Calculated properties

* Pt3CuAl4 in No. 47: MS2 mean density of states in a window of roughly ±0.2 eV centred on E_F 0.257 states/eV per atom
* TiNi5Cu2 in I4/mmm, +0.8% biaxial strain in the (001) plane: GAM (remark: doubtful: the average over energy may be far from the value at the Fermi level itself, and can even change the other way) mean density of states in a window of roughly ±0.2 eV centred on E_F 0.620 states/eV per atom
* SnZrSe2Te2 in No. 8: HSE06+D3(BJ) mean density of states in a window of roughly ±0.2 eV centred on E_F 0.159 states/eV per atom
* USn2 in No. 65: HSE mean density of states in a window of roughly ±0.2 eV centred on E_F 0.425 states/eV per atom, spin polarisation in the vicinity of the Fermi level 2.40 %, maximum local spin moment 2.563 Bohr magnetons [lab value: ordered moment = 1.56 μB (for U, 1.5 K, neutron powder diffraction)]
* Au3Ni4In2 in C2/m, -2% biaxial strain in the (001) plane: vdW-DF3-opt1 mean density of states in a window of roughly ±0.2 eV centred on E_F 0.445 states/eV per atom
* TiMoS2Te2 in No. 187: SCAN mean density of states in a window of roughly ±0.2 eV centred on E_F 0.570 states/eV per atom
* Pt5Ni4Ag in No. 123: r²SCAN+rVV10 mean density of states in a window of roughly ±0.2 eV centred on E_F 0.846 states/eV per atom, spin polarisation in the vicinity of the Fermi level -55.36 %, maximum local spin moment 0.963 Bohr magnetons
* AgIn2Bi in No. 160: LDA mean density of states in a window of roughly ±0.2 eV centred on E_F 0.393 states/eV per atom, mean magnitude of the group velocity on the Fermi surface 9.335 10⁵ m/s
* MoTaSnS6 in No. 8: HSE mean density of states in a window of roughly ±0.2 eV centred on E_F 0.211 states/eV per atom
* AuAgCu2In in No. 160: r²SCAN mean density of states in a window of roughly ±0.2 eV centred on E_F 0.311 states/eV per atom
* MnFeRhGe in No. 216, -0.8% biaxial strain in the (111) plane: LDA mean density of states in a window of roughly ±0.2 eV centred on E_F 0.640 states/eV per atom, mean magnitude of the group velocity on the Fermi surface 1.758 10⁵ m/s, spin polarisation in the vicinity of the Fermi level 91.80 %, maximum local spin moment 2.830 Bohr magnetons, magnetocrystalline anisotropy energy (MAE, easy axis positive) -0.011 meV per atom, magnetocrystalline anisotropy energy per unit volume (positive values favor an easy axis) -0.145 MJ/m³
* ZrTa2C in No. 65: r²SCAN mean density of states in a window of roughly ±0.2 eV centred on E_F 0.527 states/eV per atom, mean magnitude of the group velocity on the Fermi surface 3.911 10⁵ m/s